Computed values

According to r²SCAN, RhCu4 (space group I4/m, tetragonal) has a formation enthalpy of 0.0 eV per atom. At the r2SCAN+rVV10 level, Na2BaSi4 (space group Ima2, orthorhombic) shows an atomic volume of 26 Å^3/atom. Experimentally, it has a volume of 26.21 Å³/atom (296 K, diffraction). According to r2SCAN, against HSE06's band edges, N(O) in ZnH2C4O4 (space group C2/c, monoclinic) has a donor depth below E_c of 2.10 eV, a distance of the deepest charge transition level from the closer band edge of 2.10 eV, an E_A − E_V of 3.45 eV, a defect capture barrier E_b (classical) of 1.82 eV and an acceptor-related emission peak energy of 2.55 eV. At the r²SCAN level, K5Na3Ta3Nb5O24 (space group P1, triclinic) shows a magnetic moment per atom of 0.0 μ_B/atom.